Simulation summary

r2SCAN meta-GGA predicts that Ag2CoSnS4 (I-4) (+1% biaxial strain in the (001) plane) has a perpendicular strain ε$_⊥$ along the (001) normal of -1.487 %.

DFT-LDA gives orthorhombic caesium lead bromide (Pnma, #62) a computed E$_g$ of 2.7 eV.

r2SCAN meta-GGA predicts that CoRuCu10 (Cm) (Imm2 order) (remark: doubtful) has a volume per atom of 12 Å3/atom.

r2SCAN meta-GGA gives MnCo$_2$Pd$_5$ (Cmmm, #65) a net magnetization of 1.2 μB per atom.

rev-vdW-DF2 predicts that AgH4WNS4 (I-4) has a computed E$_g$ of 1.6 eV.

BEEF-vdW gives MgMn$_2$Hg$_2$Te$_5$ (Cm, #8) (ISPIN = 1) (remark: doubtful: it includes the strain energy of another functional's geometry) an E − E$_{FM}$ (FM-initialized reference) of 1938 meV per Mn atom.

HSEsol gives Ru$_2$AgNiAl$_4$ (P4mm, #99) a computed E$_g$ of 0.0 eV.

vdW-DF3-opt2 predicts that Tl$_4$CsH$_5$ (R$\bar{3}$m, #166) has an electronic DOS in a window of about ±0.2 eV centered on the Fermi energy of 0.159 states/eV per atom.

PET-MAD-S 1.6 (machine-learned potential) gives Zr2Si (Pnma) an energy relative to the P4/nmm phase of -33.94 meV atom⁻¹.

r2SCAN meta-GGA gives ordered HgSnAs$_{0.5}$Sb$_{1.5}$ (Cm, #8) an E$_{form}$ of 0.0 eV per atom.

PBEsol+DMFT gives Li$_2$Cu$_2$O$_3$ (I4$_1$/amd, #141) a largest persistent d-electron local moment in the paramagnet of 0.821 μ_B and a maximum instantaneous local moment of a d shell of 0.933 μ_B.

rVV10 gives TaNb$_5$C$_3$S$_6$ (Cm, #8) an electronic DOS in a window of about ±0.4 eV centered on the Fermi energy of 0.304 states/eV per atom, a Hill-averaged shear modulus G$_H$ of 44.51 GPa, a polycrystalline Young's modulus (Hill) of 111.3 GPa and a VRH Poisson's ratio of 0.250.

r2SCAN+rVV10 gives NiCu6 (C2/m) (+0.75% uniaxial strain along [010]) a computed E$_g$ of 0.0 eV.

GGA-PBEsol gives SrYF$_5$ (P4/mmm, #123) (remark: doubtful) a hole eff. mass (directional harmonic avg.) of 3.301 m₀.

HSE06 hybrid DFT predicts that NbPtCu$_4$ (F$\bar{4}$3m, #216) has an electronic DOS in a window of about ±0.2 eV centered on the Fermi energy of 0.391 states/eV per atom.

PET-MAD-S 1.6 (machine-learned potential) gives K$_2$ZrTaN$_6$ (P4/mmm, #123) (P4/mmm configuration, 67% heteroatomic pairs) a volume per atom of 15 Å3/atom.

r2SCAN meta-GGA predicts that Cs3AlF6 (I4/m) has a volume per atom of 20 Å3/atom. Experiment gives Cs3AlF6 (Fm-3m) a volume of 20.26 Å³/atom (diffraction).

rVV10 predicts that AuInF$_5$ (P4/n, #85) (remark: without LO-TO splitting) has a top zone-centre optical mode of 518 cm⁻¹.

r2SCAN meta-GGA gives ZrRuSi (P-62m) an electronic DOS in a window of about ±0.2 eV centered on the Fermi energy of 0.414 states/eV per atom.

r2SCAN+D3(BJ) gives C$_8$H$_6$N$_2$O$_2$Te$_4$ (P$\bar{1}$, #2) (-1% biaxial strain parallel to (010)) a computed E$_g$ of 0.0 eV.

r2SCAN meta-GGA predicts that ZrAu$_2$Al (P6$_3$/mmc, #194) (-2.4% biaxial strain parallel to (0001)) has a perpendicular strain ε$_⊥$ along the (0001) normal of 2.936 %.

GGA-PBEsol gives ZrMnIr (Imma, #74) (-0.75% biaxial strain parallel to (001)) a cell parameter a of 4.827 Å, a lattice constant b of 5.266 Å, a unit cell dimension c of 7.233 Å, a mass per unit volume of 12.23 g/cm^3, an average nearest-neighbor distance of 2.614 Å and a shortest Ir–neighbor distance in the first coordination shell of 2.541 Å.

MVS gives hexagonal tantalum diboride (-1.5% strain applied along the [0001] axis) an electronic DOS in a window of about ±0.2 eV centered on the Fermi energy of 0.336 states/eV per atom and a mean magnitude of the group velocity on the Fermi surface of 8.646 10⁵ m/s.

r2SCAN meta-GGA predicts that Y$_3$Ru$_2$Zn$_4$ (C2/m, #12) (+3% biaxial strain parallel to (001), zero out-of-plane strain) has an electronic DOS in a window of about ±0.2 eV centered on the Fermi energy of 0.618 states/eV per atom, a strain energy per atom of 20.69 meV atom⁻¹ and a half-trace of the in-plane stress tensor (compression negative) of 5.253 GPa.

r2SCAN meta-GGA gives HfGe (Pnma, #62) (fixed HfSi cell) a θ$_D$ from elastic constants of 357.7 K.

SevenNet-0 (machine-learned potential) gives lanthanum(III) fluoride (P6$_3$/mmc, #194) a volume per atom of 14 Å3/atom. Experimentally, LaF3 (P63/mmc) has a volume of 13.70 Å³/atom (diffraction).

PET-OMat-S (machine-learned potential) gives W2Pd2AgAu (Imma) a volume per atom of 16 Å3/atom.

GGA-PBEsol gives Ca$_2$Ag$_7$AuP$_4$ (Pm, #6) (-1.2% biaxial strain parallel to (001)) an electronic DOS in a window of about ±0.4 eV centered on the Fermi energy of 0.182 states/eV per atom, a strain energy per atom of 2.504 meV atom⁻¹ and a half-trace of the in-plane stress tensor (compression negative) of -1.823 GPa.

rSCAN predicts that ordered Ga$_{0.5}$Al$_{0.5}$Se (I4/mcm, #140) (+1.5% biaxial strain parallel to (001), zero out-of-plane strain) has a computed E$_g$ of 0.3 eV.

r2SCAN meta-GGA predicts that In3Al2BP6 (P3m1) (at 4.5 GPa) has a volume per atom of 21 Å3/atom.

GGA-PBEsol predicts that BeCd2Te3 (Cmc21) has an optical transition energy (median) of 4.204 eV.

r2SCAN+D3(BJ) gives C$_4$H$_5$N$_3$O$_5$ (P$\bar{1}$, #2) (at p = 2 GPa) a volume per atom of 9 Å3/atom. Experiment gives C4H5N3O5 (P-1) at ambient pressure a volume of 9.84 Å³/atom (170 K, diffraction).